DFT results

We ran SCAN+rVV10 on As substituting for N in Sr3NBi in Pm-3m (1 in 7) and found that its calculated widest gap near the Fermi level is 0.457 eV and its calculated gap between filled and empty levels is 0.457 eV. When undoped Sr3NBi (Pm-3m) is measured, the band gap is 0.89 eV (powder, diffuse reflectance).

When Nb2Ir2In in P4/mbm is calculated with GGA-PBEsol, the elastic constant C33 is 392.0 GPa, the elastic constant C44 is 92.01 GPa, the Poisson's ratio (Hill average) is 0.350, the longitudinal speed of sound in a polycrystal is 4.865 km/s, the transverse speed of sound in a polycrystal is 2.338 km/s and the elastic Debye temperature is 303.5 K.

We ran PET-MAD-S 1.6 (machine-learned potential) on FrCs3CuBr3 (francium cesium copper bromide) in Amm2, No. 38 and found that its transverse speed of sound in a polycrystal is 1.153 km/s and its elastic Debye temperature is 104.2 K.

We ran GGA-PBEsol on a (100)-oriented surface of ZnSb2 (zinc antimonide) in P4_32_12, No. 96 (8.9 Å film) and found that its electron affinity is 4.04 eV.

When the (10-11) surface of Ce2N2Se in P-3m1 (12.1 Å film) is calculated with HSE06 hybrid DFT, the ionization potential is 2.92 eV.

When a (110)-oriented surface of Ru-Fe-Al compound RuFeAl2 in Fm-3m, No. 225 (6.2 Å film) is calculated with PET-OMat-S (machine-learned potential), the surface energy is 1.92 J/m².

When a neutral Se-site vacancy (V_Se) in Mo3TaS7Se in P3m1, No. 156 (48-atom cell, from the pure elements) is calculated with r²SCAN+D3(BJ), the defect formation energy is 2.96 eV.

When Ho2O3 in P-3m1 is calculated with HSE06 hybrid DFT (remark: not the ground state), the largest spin moment on one atom is 3.937 μB.

When neutral interstitial Se (Se_i) in ordered CdS0.25Se0.75 in Amm2, No. 38 (32-atom cell) is calculated with HSE12, the calculated widest gap near the Fermi level is 1.790 eV and the calculated gap between filled and empty levels is 1.790 eV.

We ran EAM (force field) on PdCu2Au2 in C2/m and found that its transverse speed of sound in a polycrystal is 1.570 km/s and its elastic Debye temperature is 216.3 K.

When ZnBeTeS in Cm, No. 8 is calculated with GGA-PBEsol, the shear modulus (Hill average) is 35.62 GPa, the Young's modulus (Hill average) is 90.78 GPa, the highest zone-centre vibration of the computed cell is 515.7 cm⁻¹, the energy of mixing from BeZnTe2 and BeZnS2 in the R3m structure is 60.38 meV/atom, the Poisson's ratio (Hill average) is 0.274 and the longitudinal speed of sound in a polycrystal is 4.923 km/s.

When a thin film exposing the (110) face of Ta-Au-Cu compound TaAu2Cu (about 8 Å thick) is calculated with HISS+SOC, the work function is 4.57 eV.

We ran r2SCAN meta-GGA on neutral interstitial Li (Li_i) in TlGeVCl6 in P312, No. 149 (27-atom cell) and found that its largest shift of a host atom is 0.203 Å.

We ran WC on a (10-10)-oriented surface of Ti-Nb-Zn compound TiNb2Zn6 in P6/mmm, No. 191 (6.3 Å film) (remark: doubtful: it includes the strain energy of another functional's geometry) and found that its surface energy is 2.19 J/m².

When Co(0001) in P6/mmm, No. 191 (8.8 Å film) is calculated with DFT-LDA, the density of states within about 0.2 eV of the Fermi level is 1.117 states/eV per atom, the spin polarisation near the Fermi level is -53.76 %, the largest spin moment on one atom is 1.722 μB, the magnetocrystalline anisotropy (positive for an easy axis) is -0.021 meV/atom, the magnetocrystalline anisotropy per area of the film (positive for an easy axis) is -0.290 mJ/m² and the orbital moment of the most magnetic element is 0.065 μB.

When a (010)-oriented surface of Sr-Pt-Zn compound Sr2PtZn in Amm2, No. 38 (8.9 Å film) is calculated with r2SCAN meta-GGA, the calculated band gap is 0.00 eV.

When CdK2Cs2AsP in R3m, No. 160 is calculated with r2SCAN meta-GGA, the energy of formation is -0.50 eV per atom.

When an Au dopant on a Ni site (Au_Ni) in Hf-Pt-Ni compound HfPt2Ni in P4/mmm, No. 123 (25% Au) is calculated with vdW-DF3-opt2, the density of states within about 0.4 eV of the Fermi level is 0.510 states/eV per atom.

When Fr4Na3AgS4 (francium sodium silver sulfide) in C2/m, No. 12 is calculated with TASK, the mean electron mass is 0.41 electron masses.

When BaSr4Ca8 in C2/m is calculated with MACE-MPA-0 (machine-learned potential), the shear modulus (Hill average) is 5.95 GPa, the Young's modulus (Hill average) is 15.68 GPa, the Poisson's ratio (Hill average) is 0.318, the longitudinal speed of sound in a polycrystal is 3.205 km/s, the transverse speed of sound in a polycrystal is 1.655 km/s and the elastic Debye temperature is 152.2 K.

We ran PET-MAD-S 1.6 (machine-learned potential) on α-GaN and found that its shear modulus (Hill average) is 109.3 GPa, its Young's modulus (Hill average) is 274.9 GPa, its elastic constant C11 is 347.4 GPa, its elastic constant C12 is 126.2 GPa, its elastic constant C13 is 92.08 GPa and its elastic constant C33 is 381.6 GPa. In experiments on it, the shear modulus is 121 GPa (hexagonal, Voigt average of measured single-crystal stiffnesses), the Young's modulus is 294 GPa, the C11 is 359.4 GPa (wurtzite, single crystal, 303 K, resonant ultrasound spectroscopy with laser-Doppler interferometry), the C12 is 145 GPa (wurtzite, single crystal, bulk), the C13 is 106 GPa (wurtzite, single crystal, bulk) and the C33 is 398 GPa (wurtzite).

We ran HSEsol+SOC on a (010)-oriented surface of CdS (cadmium sulfide) in Pmmn, No. 59 (12.7 Å film) and found that its electron affinity is 4.16 eV. Experiment gives CdS (P63mc) an electron affinity of 4.5 eV (approximate value).

We ran rVV10 on an As dopant on a Te site (As_Te) (site 1 of 4) in MoTaSe2Te2 in P3m1, No. 156 (1 in 12) and found that its density of states within about 0.4 eV of the Fermi level is 0.638 states/eV per atom and its spin polarisation near the Fermi level is -1.05 %.

When a Si dopant on a N site (Si_N) in ZnN2O6 in Pa-3, No. 205 (1 in 8) is calculated with GGA-PBEsol, the substitution energy is -3.56 eV.